Computed values

compound, space group, case, expt., method, remark, result
cubic GaSb, -, -, -, RPBE+D3, -, V/N 29.5 Å3/atom
GeSi2N4, "Imma, No. 74", biaxially strained by +0.8% in the (001) plane, -, PBE, -, calculated bandgap energy 1.83 eV
alpha-Ti, "P6_3/mmc, No. 194", -, "shear modulus = 43.8 GPa (293 K), Young's modulus = 110 GPa (annealed), Poisson's ratio = 0.35 (298 K), longitudinal speed of sound = 6070 m/s (298 K), transverse speed of sound = 3.12 km/s (at room temperature)", SevenNet-0 (machine-learned potential), -, "isotropic shear modulus μ (Hill approximation) 8.89 GPa; VRH-averaged elastic modulus E 25.89 GPa; energy relative to fcc -0.63 meV/atom; Poisson's ratio (Voigt–Reuss–Hill average) 0.456; speed of sound (longitudinal, polycrystalline) 4.925 km/s; S-wave velocity of the polycrystalline material 1.395 km/s"
Nb3VO8, Cmmm, -1% uniaxial strain along [010], -, HSE06, not the ground state, magnetic moment per atom 0.33 Bohr magnetons per atom
Na2Te, Fm-3m, -, -, PBE, -, hole conductivity effective mass (directional harmonic mean) 0.646 m_0
SrPbHf2O6, P4/mmm, -, -, SevenNet-0 (machine-learned potential), -, isotropic shear modulus μ (Hill approximation) 87.37 GPa; VRH-averaged elastic modulus E 223.2 GPa; C11 323.9 GPa; C12 89.49 GPa; C13 88.98 GPa; C33 322.8 GPa
LiAlO2, P63/mmc, -, -, HSE06, -, calculated bandgap energy 5.73 eV
LuGaAl2O6, "Cm, No. 8", -, -, PBEsol, -, average Lu-site bond length (4 nearest neighbors) 2.081 Å